r2SCAN+U predicts that VOsF8 [C2/m] (remark: the magnetic order is undecided) has a maximum local magnetic moment of 1.37 μ_B, a Js of 0.00 T and an energy gain of the FM state over the most stable alternative spin configuration of -46 meV per magnetic atom.
r2SCAN gives TmBa2O3F [I4mm] (remark: 4f moments left out) a magnetic moment of 0.00 Bohr magnetons per atom.
PBE predicts that zinc-blende GaAs [F-43m] has a volume of 23.7 A^3/atom. In the lab, it shows a volume of 22.59 Å³/atom (diffraction).
PBE predicts that Ru2ThSi2 [I4/mmm] has a ΔHf of -0.93 eV atom⁻¹.
r2SCAN predicts that TiScLiO4 [Pmc21] has a theoretical density of 3.60 g cm⁻³, a signed distance to the hull of all other phases (positive above) of 33 meV/atom and a cohesive energy of 6.37 eV atom⁻¹.
r2SCAN predicts that brannerite-type Ti2UO6 (remark: the magnetic order is undecided) has a maximum local magnetic moment of 1.65 μ_B, a Js of 0.21 T and an energy gain of the FM state over the most stable alternative spin configuration of 0.0 meV per magnetic atom.
HSE06 predicts that Mg3SiS4Br2 [I41/amd] has a calculated bandgap energy of 1.28 eV.
HSE06 gives ThRaBr6 [C2/m] a calculated direct gap Eg^dir of 4.29 eV.
r2SCAN predicts that CuNi3 [R-3m] (remark: the magnetic order is undecided) has a magnetic moment of 0.51 Bohr magnetons per atom.
r2SCAN gives ZnNiAs [F-43m] a ΔHf of -0.26 eV atom⁻¹.
HSE06 gives ThSe2 [Pnma] a calculated direct gap Eg^dir of 1.23 eV.
r2SCAN+rVV10 predicts that AcAsTe [Pnma] has a magnetic moment of 0.00 Bohr magnetons per atom.